Compound; Space group; System; experiment; Functional; Remark; Cell volume per atom [Å^3/atom]
ZrCrN₂; P3̄m1; -; -; PET-OMat-S (machine-learned potential); not the ground state; 11
α-quartz SiO₂; P3₁21; under biaxial strain of -3% in the (0001) plane; unstrained SiO2 (P3121): volume = 12.62 Å³/atom (diffraction); MS2; -; 12
ordered Na₀.₇₅Li₀.₂₅I; R3̄m; -; -; PBE; -; 33
Sb₂Se₂Te; R3̄m; -; Sb2Se2Te (R3m): volume = 28.79 Å³/atom (diffraction); PET-OMat-S+D3(BJ) (machine-learned potential); -; 28
HfNBr; Pmmn; at 4 GPa; HfNBr (Pmmn) at ambient pressure: volume = 21.12 Å³/atom (diffraction); PET-OMat-S+D3(BJ) (machine-learned potential); -; 19
FePtPdNi; Pmmm; under an applied pressure of 8 GPa; -; PBE; -; 13
Zr₃Nb₂O₁₀; C2/m; -; -; PBEsol; -; 11
Ba₂La₃Ni₃Si₄; P6̄2m; -; -; PBE; -; 25
Pb8S7Se; P2/m; -; -; r2SCAN; -; 27
HfTiS4; P-4m2; -; -; MACE-MPA-0 (machine-learned potential); -; 19
Ru5Pt3Ag2; Cmmm; +3% uniaxial strain along [100]; -; CHGNet 0.3.0 (machine-learned potential); doubtful: it relaxed to a cell whose proportions differ from the given one's by over 8%; 15
HfWO₄; P2₁; uniaxial strain ε = +2.4% along [100]; -; PET-OMAD-S (machine-learned potential); -; 11
Bi₂S₃; Pnma; uniaxial strain ε = -1% along [010]; unstrained Bi2S3 (Pnma): volume = 25.11 Å³/atom (diffraction); PBE+D3(BJ); -; 24
B₁₂GeC₂; Cm; uniaxial strain ε = +1.2% along [001]; -; PBEsol; -; 8
LiH; Fm-3m; -; volume = 8.16 Å³/atom (diffraction); PBE+D3(BJ); -; 7
ordered Mg₀.₅Zn₀.₅O; Pmn2₁; under biaxial strain of -2% in the (001) plane; -; rigid-ion Morse (force field); -; 12
Ti₂NbGe₆; C222; -; -; LDA; -; 15
HfCo3C2; P6/mmm; -; -; MACE-MPA-0 (machine-learned potential); -; 9
SnFCl; P4/nmm; -; SnFCl (Pnma): volume = 22.59 Å³/atom (diffraction); SevenNet-l3i5 (machine-learned potential); -; 21
PbSn₂O₃; P4/nmm; -; -; rev-vdW-DF2; -; 19
Pd₅NiGe₃; Amm2; -; -; PBEsol; -; 14
Fe₃Co₂Ni₇; Pmm2; -; -; PBEsol; -; 11
Al₂YSc₃O₉; P3m1; -; -; PBEsol; -; 11
Au₃AgSb; P2/m; -; -; PET-OMat-S (machine-learned potential); -; 21